Task: estimate the r²SCAN+rVV10 shifted to the HSE06 gap result for Cs2ZrI4Cl2 in C2/m.
Answer: long-wavelength refractive index 2.03, high-frequency dielectric constant 4.12, RI at 589 nm 2.15, birefringence in the long-wavelength limit 0.142, Δn(589 nm) 0.230 and νd 8.6

Q: What does DFT-r2SCAN give for Cu2NiO2 in C2/c?
A: The dNN(Cu–O) is 1.84 Å and the dNN(Ni–O) is 1.94 Å.

Task: estimate the DFT-r2SCAN result for Y4PdAg3 in P4/mmm.
Answer: shear modulus 29.3 GPa, E-modulus 78.0 GPa, negative ratio of transverse to axial strain 0.33, mass density 7.03 g/cm3, inverse volume compressibility 77.6 GPa and universal anisotropic index 0.05

Q: What does DFT-r2SCAN give for KBi(NO3)Cl3 in P2_1/c?
A: The V/N is 20.7 Å³ per atom.
When KBi(NO3)Cl3 (P21/c) is measured, the volume is 20.47 Å³/atom (diffraction).